| compound | symmetry | case | theory | remark | result | observed |
|---|---|---|---|---|---|---|
| rhombohedral InGaNSb | R3m | -0.8% uniaxial strain along [0001] | GGA-PBEsol | - | calculated energy gap 0.00 eV | - |
| orthorhombic GaAl2P3 | Imm2 | on the lattice of GaAl2As3 | HSE06@PBE | - | calculated lowest direct band-gap energy E_dir 2.293 eV | - |
| hexagonal molybdenum mononitride | P63/mmc | +2% biaxial strain in the (0001) plane | MACE-MPA-0 (machine-learned potential) | - | lowest optical phonon frequency at Γ (imaginary shown as negative) 97.72 cm^-1 | - |
| monoclinic MgCd2Se3 | P21 | - | r²SCAN | - | a-axis lattice constant 4.303 Å; cell length b 6.995 Å; cell length c 11.36 Å; crystallographic density Dx 4.809 g/cc; mean nearest-neighbor separation 2.601 Å; cell angle beta (conventional cell) 100.9 deg | - |
| CsNa2CuS2 | P4mm | - | GGA-PBEsol | - | volume per atom 27.6 A^3/atom | - |
| NaMgAs | P4/nmm | +0.75% uniaxial strain along [001] | GGA-PBE | - | a-axis lattice constant 4.412 Å; cell length c 7.229 Å; crystallographic density Dx 2.885 g/cc; mean nearest-neighbor separation 2.809 Å; distance from sodium to the closest atom in its first coordination shell 3.013 Å; distance from Na to its farthest first-shell neighbor 3.671 Å | unstrained NaMgAs (P4/nmm): a = 4.417, c = 7.13 Å (diffraction) |
| MnFeNi2 | Pmmm | -1.2% biaxial strain in the (001) plane | GGA-PBEsol | - | distance from Mn to its farthest first-shell neighbor 2.493 Å; out-of-plane strain normal to (001) 0.759 % | - |
| rhombohedral AgGaSn2O6 | R3 | - | GGA-PBE | doubtful | DOS within ~0.2 eV of EF 0.060 states/eV per atom | - |
| rock-salt TiN | Fm-3m | +1.5% uniaxial strain along [111] | rev-vdW-DF2 | - | DOS within ~0.2 eV of EF 0.426 states/eV per atom; ⟨vF⟩ 6.956 10⁵ m/s; elastic strain energy 2.727 meV per atom; stress along the uniaxial loading direction (positive for tension) 6.243 GPa | - |
| Ta3Nb2VN6 | P3 | -1.2% biaxial strain in the (0001) plane | r²SCAN | - | out-of-plane strain normal to (0001) 0.558 % | - |
| trigonal ScGe2SbSe5 | P3m1 | - | rev-vdW-DF2 | - | volume per atom 24.1 A^3/atom | - |
| orthorhombic Ti2SnSiO8 | Pmmm | at 8 GPa | r²SCAN | - | calculated lowest direct band-gap energy E_dir 1.769 eV | - |
| orthorhombic ordered Mo0.25W0.75S2 | Imm2 | +1.6% biaxial strain in the (001) plane, other dimensions held | optB88-vdW | - | calculated energy gap 0.91 eV | Mo0.25W0.75S2 (alloy, P63/mmc): band gap 2.27 eV (1 layer, 300 K, scanning tunnelling spectroscopy) |
| zinc-blende cadmium oxide | - | - | DFT-LDA | - | bulk modulus B0 114 GPa | CdO (Fm-3m): bulk modulus 140 GPa |
| monoclinic ordered CdTe0.5Se0.5 | Cm | +1.5% uniaxial strain along [010] | HSE06@PBE | - | calculated energy gap 1.14 eV | - |
| cubic Laves phase lanthanum dialuminide | Fd-3m | at 6 GPa | PET-OMAD-S (machine-learned potential) | - | lowest optical phonon frequency at Γ (imaginary shown as negative) 93.27 cm^-1 | - |
| trigonal ordered Cd0.375Mg0.625S | P3m1 | - | GGA-PBEsol | - | effective mass of electrons 0.23 mₑ | - |
| monoclinic Th2N2BrCl | P21/m | +1.5% biaxial strain in the (001) plane | r2SCAN+rVV10 | - | elastic strain energy 3.952 meV per atom; mean biaxial stress (tension positive) 2.047 GPa | - |
| triclinic La3CI5 | P-1 | - | GGA-PBEsol | - | formation energy -1.50 eV per atom | - |
| orthorhombic Ni5Ga3Sn2 | Cmcm | - | GGA-PBE | - | a-axis lattice constant 4.109 Å; cell length b 12.33 Å; cell length c 11.48 Å | - |
| tetragonal EuBi3 | P4/mmm | +1.5% biaxial strain in the (001) plane | r²SCAN | - | net spin moment 0.00 μB/atom | - |
| cubic PbSrRu2O6 | Fm-3m | - | BLYP | doubtful: it includes the strain energy of another functional's geometry | formation energy -1.44 eV per atom | - |
| BaTaO3 | Pm-3m | - | PET-OMAD-S (machine-learned potential) | - | arithmetic mean of the Voigt and Reuss shear moduli 95.01 GPa; isotropic Young's modulus in the Voigt–Reuss–Hill (VRH) scheme 244.7 GPa; elastic stiffness coefficient c11 377.8 GPa; elastic stiffness coefficient c12 99.60 GPa; elastic stiffness coefficient c44 73.30 GPa; ν_VRH 0.288 | - |
| Al2PBi | R3m | - | GGA-PBE | - | volume per atom 26.4 A^3/atom | - |
| tetragonal LuBa2Cu3O6 | P4/mmm | +2% biaxial strain in the (110) plane | r2SCAN+D4 | - | volume per atom 14.8 A^3/atom | unstrained LuBa2Cu3O6 (P4/mmm): volume 14.55 Å³/atom (diffraction) |
| cubic Ti3Ag | Pm-3m | - | GGA-PBEsol | - | density of states at the Fermi level 2.206 states/eV per atom; ⟨vF⟩ 1.521 10⁵ m/s; arithmetic mean of the Voigt and Reuss shear moduli 19.26 GPa; isotropic Young's modulus in the Voigt–Reuss–Hill (VRH) scheme 54.97 GPa; elastic stiffness coefficient c11 156.8 GPa; elastic stiffness coefficient c12 110.4 GPa | - |
| Zr2InC MAX phase | - | +1.5% biaxial strain in the (0001) plane | r2SCAN+rVV10 | - | DOS within ~0.2 eV of EF 0.264 states/eV per atom | - |
| rhombohedral CoNi2Cu2 | R3m | at 10 GPa | DFT-LDA | - | calculated energy gap 0.00 eV | - |
| rhombohedral AlGa3SbP3 | R3m | - | GGA-PBEsol | without LO-TO splitting | highest-frequency Γ mode without LO–TO splitting 403 cm^-1 | - |
| trigonal ordered Ga0.5Al0.5Sb | P3m1 | -0.5% biaxial strain in the (10-10) plane | PET-OMAD-S (machine-learned potential) | - | volume per atom 28.6 A^3/atom | - |
| tetragonal ordered Hf0.5Ti0.5O2 | P-4m2 | - | GGA-PBEsol | - | crystallographic density Dx 7.844 g/cc; a-axis lattice constant 3.462 Å; cell length c 5.127 Å | Hf0.5Ti0.5O2 (Pbcn): density 7.21 g/cm³ |
| tetragonal Sn2TiTaO6 | P4/mmm | - | r²SCAN | - | crystallographic density Dx 7.346 g/cc; mean nearest-neighbor separation 2.128 Å; a-axis lattice constant 3.987 Å; cell length c 7.996 Å; average of the 12 shortest interatomic distances from the Sn site 2.828 Å | - |